IrSn2 (Fm-3m): calculated and measured properties

### Superconducting temperature
| source | value | notes |
|---|---|---|
| PBEsol + spin-orbit coupling, by McMillan's formula | 0.69 K | calculated |
| r2SCAN, by Allen and Dynes formula | 0.76 K | calculated |
| r2SCAN, by McMillan's formula | 0.75 K | calculated |
| r2SCAN | 0.64 K | calculated |
| PBEsol + spin-orbit coupling, by Allen and Dynes formula | 0.7 K | calculated |
| PBEsol + spin-orbit coupling | 0.59 K | calculated |
| expt. | 0.78 K | - |

### Band gap
| source | value | notes |
|---|---|---|
| LDA | 0.00 eV | calculated |
| r2SCAN | 0.00 eV | calculated |
| PBEsol+SOC | 0.00 eV | calculated |
| vdW-DF-cx | 0.00 eV | calculated |
| optB88-vdW | 0.00 eV | calculated |
| MS1 | 0.00 eV | calculated |
| PBE | 0.00 eV | calculated |
| GW (G0W0@PBEsol) | 0.00 eV | calculated |
| vdW-DF-C09 | 0.00 eV | calculated |
| v2-sregTM | 0.00 eV | calculated |
| PBEsol | 0.00 eV | calculated |
| PW91 | 0.00 eV | calculated |
| HSE12 | 0.00 eV | calculated |
| HSE06 | 0.00 eV | calculated |
| expt. | 0 eV | a metal, no gap |

### Volume
| source | value | notes |
|---|---|---|
| r2SCAN | 21.52 Å³/atom | calculated |
| HSE06 | 21.24 Å³/atom | calculated |
| vdW-DF-cx | 21.44 Å³/atom | calculated |
| r2SCAN+D4 | 21.31 Å³/atom | calculated |
| vdW-DF-C09 | 21.77 Å³/atom | calculated |
| SCAN | 20.81 Å³/atom | calculated |
| PBE+D3 | 21.5 Å³/atom | calculated |
| mBEEF | 21.01 Å³/atom | calculated |
| PET-MAD (a learned potential that was trained on r2SCAN), at its own relaxed structure and not DFT's | 21.57 Å³/atom | calculated |
| PBE0 | 21.24 Å³/atom | calculated |
| PBE | 22.2 Å³/atom | calculated |
| vdW-DF3-opt1 | 21.53 Å³/atom | calculated |
| PBEsol | 21.3 Å³/atom | calculated |
| LDA | 20.97 Å³/atom | calculated |
| expt. | 21.22 Å³/atom | diffraction |

### Lattice constant a
| source | value | notes |
|---|---|---|
| OFR2 | 6.344 Å | calculated |
| LDA | 6.303 Å | calculated |
| vdW-DF-cx | 6.36 Å | calculated |
| optB88-vdW | 6.442 Å | calculated |
| PBE | 6.434 Å | calculated |
| PBEsol | 6.346 Å | calculated |
| rVV10 | 6.506 Å | calculated |
| AM05 | 6.336 Å | calculated |
| r2SCAN+rVV10 | 6.343 Å | calculated |
| r2SCAN | 6.368 Å | calculated |
| B3LYP | 6.447 Å | calculated |
| BEEF-vdW | 6.47 Å | calculated |
| PBE0 | 6.341 Å | calculated |
| SCAN | 6.318 Å | calculated |
| expt. | 6.34 Å | cF12 |
| expt. | 6.338 Å | diffraction |